{"formula": "V2CSb", "sg": "P63/mmc, hexagonal", "case": "(0001) plane strained biaxially by +4.5%", "xc": "PET-MAD-S 1.6 (machine-learned potential)", "volume per atom [Å³ per atom]": 14.2}
{"formula": "In8As7Sb", "sg": "R3, rhombohedral", "xc": "r²SCAN", "volume per atom [Å³ per atom]": 26.8}
{"formula": "Hf2VMoN2", "sg": "Amm2", "xc": "PET-OMat-S (machine-learned potential)", "volume per atom [Å³ per atom]": 13.4}
{"formula": "LaYMn2CSi2", "sg": "Cm, monoclinic", "xc": "PET-OMat-S (machine-learned potential)", "volume per atom [Å³ per atom]": 17.0}
{"formula": "HgZnS2", "sg": "R3m", "xc": "PET-OMAD-S (machine-learned potential)", "volume per atom [Å³ per atom]": 22.1}
{"formula": "Zr2N2BrI", "sg": "Pmm2, orthorhombic", "xc": "HSE06+D3(BJ)", "volume per atom [Å³ per atom]": 21.9}
{"formula": "Ba6SSe3Te2", "sg": "C2/m, monoclinic", "xc": "SevenNet-l3i5 (machine-learned potential)", "volume per atom [Å³ per atom]": 38.8}
{"formula": "SrY2S3", "sg": "P-3m1, trigonal", "case": "initial symmetry P-3m1, configuration 2", "xc": "PET-OMat-S (machine-learned potential)", "volume per atom [Å³ per atom]": 23.0}
{"formula": "CaBi4O6Br2", "sg": "I4/mmm, tetragonal", "xc": "rVV10", "volume per atom [Å³ per atom]": 19.3}
{"formula": "CeRu2CP", "sg": "Cmcm, orthorhombic", "case": "(001) plane strained biaxially by +2.25%", "xc": "PBEsol", "volume per atom [Å³ per atom]": 15.0}
{"formula": "Fe2Co2Ni3", "sg": "Cmmm, orthorhombic", "xc": "r²SCAN", "volume per atom [Å³ per atom]": 11.0}
{"formula": "C8H10N2O6", "sg": "P1, triclinic", "case": "3 GPa", "xc": "HSE06+D3", "volume per atom [Å³ per atom]": 7.9, "expt.": "C8H10N2O6 (P1) at ambient pressure: volume 9.63 Å³/atom (293 K, diffraction)"}
{"formula": "Pb4GeSe5", "sg": "I4", "xc": "r²SCAN", "volume per atom [Å³ per atom]": 28.4}
{"formula": "IrCo8", "sg": "I4/mmm, tetragonal", "xc": "r²SCAN", "volume per atom [Å³ per atom]": 11.4}
{"formula": "NbWTi2Te8", "sg": "Pmm2", "xc": "r²SCAN+rVV10", "volume per atom [Å³ per atom]": 27.2}
{"formula": "SrCaPtCuAl4", "sg": "C2, monoclinic", "case": "ordered variant in Amm2", "xc": "PET-OMAD-S (machine-learned potential)", "volume per atom [Å³ per atom]": 20.3}
{"formula": "SnPbCd2Br4I4", "sg": "P-1, triclinic", "case": "(100) plane strained biaxially by +0.75%", "xc": "r²SCAN+rVV10", "volume per atom [Å³ per atom]": 35.8}
{"formula": "beta-magnesium pyrovanadate", "case": "uniaxial [010] strain of -1%", "xc": "r²SCAN+rVV10", "remark": "doubtful: the cell isn't fully relaxed", "volume per atom [Å³ per atom]": 11.9, "expt.": "unstrained Mg2V2O7 (P-1): volume 12.13 Å³/atom (diffraction)"}
{"formula": "Nb2Co2SiGe", "sg": "P-4m2, tetragonal", "case": "uniaxial [001] strain of +1.2%", "xc": "MACE-MPA-0 (machine-learned potential)", "volume per atom [Å³ per atom]": 15.6}
{"formula": "C6H8I4Hg2N2", "sg": "P-1, triclinic", "case": "8 GPa", "xc": "PET-OMat-S+D3(BJ) (machine-learned potential)", "volume per atom [Å³ per atom]": 12.9}
{"formula": "CeAg3Sb2", "sg": "P-3m1, trigonal", "xc": "r²SCAN", "volume per atom [Å³ per atom]": 23.4}
{"formula": "TiP-type HfAs", "case": "(0001) plane strained biaxially by +3%", "xc": "PBEsol", "volume per atom [Å³ per atom]": 19.9}
{"formula": "Pb4Sn3S7", "sg": "Imm2, orthorhombic", "case": "uniaxial [100] strain of -1.5%", "xc": "PBEsol", "volume per atom [Å³ per atom]": 24.7}
{"formula": "C10H22MgN4O16P4", "sg": "P-1", "case": "at 8 GPa", "xc": "PET-OMAD-S+D3(BJ) (machine-learned potential)", "volume per atom [Å³ per atom]": 7.3, "expt.": "C10H22MgN4O16P4 (P-1) at ambient pressure: volume 9.42 Å³/atom (294 K, diffraction)"}